Simulation summary

tetragonal PrPd₅Cu₂ (I4/mmm)
functional: DFT-PBEsol
atomic volume: 15.4 Å³ per atom

orthorhombic LiAuS (Fddd)
functional: DFT-HSE06
computed energy band gap: 2.12 eV

Mg2Ir5B2As (P4/mbm)
functional: DFT-r2SCAN
total magnetic moment per atom: 0.00 μB per atom

LiAlCl4 (Pmn21)
functional: DFT-r2SCAN
atomic volume: 26.1 Å³ per atom
experiment: LiAlCl4 (P21/c): volume = 24.63 Å³/atom (diffraction)